Calculated properties

HSE06 hybrid DFT predicts that Sn3S4TeSe (P3m1) has a calculated band gap of 0.00 eV.
In the lab, SnS2 (P-3m1) shows a band gap of 2.27 eV (monolayer). HSE06@PBE predicts that a sheet of 2H-SnS2 (P-3m1) (1 layer) has a calculated band gap of 2.38 eV.
AM05 predicts that Ga2Co6NbHfTa2 (P3m1) has a calculated band gap of 0.00 eV.
In the lab, WSSe (R3m) shows an optical gap of 1.84 eV (film, 1 layer, photoluminescence band centre). HSE06@PBE predicts that a two-dimensional (2D) nanosheet of WSSe (R3m) (2 layers) has a calculated band gap of 1.55 eV.
Experiment gives bulk TiO2 (anatase, I41/amd) a band gap of 3.18 eV. HSE06 hybrid DFT predicts that the (110) surface of anatase TiO2 (I41/amd) (4.0 Å film) has a calculated band gap of 3.49 eV.
DFT (PBE) predicts that Sc7LuTe (P-6) has a calculated band gap of 0.00 eV.
DFT (PBE) gives Nb2W5 (C2/m) a calculated band gap of 0.00 eV.
In experiments on bulk Sb2Se3 (orthorhombic, Pnma), the band gap is 1.2 eV. HSE06@PBE predicts that a sheet of Sb2Se3 (Pnma) (1 layer) has a calculated band gap of 1.33 eV.